inverse trirutile Cr2WO6 (P42/mnm): theory against experiment

Néel temperature. Calculations give 46 K with r2SCAN+U. Experiment gives 44.9 K (from the specific heat, on a polycrystal).

Curie-Weiss temperature. Calculations give -27 K with r2SCAN+U. In the lab it is -196 K.

Volume. Calculations give 10.29 Å³/atom with r2SCANh, 10.51 Å³/atom with DFT-PBE, 10.34 Å³/atom with DFT (r2SCAN), 10.26 Å³/atom with r2SCAN+rVV10, 10.31 Å³/atom with hybrid DFT (HSE06), 10.32 Å³/atom with r2SCAN+U+rVV10 and 10.4 Å³/atom with r2SCAN+U. In the lab it is 10.28 Å³/atom (diffraction) and 10.35 Å³/atom (diffraction).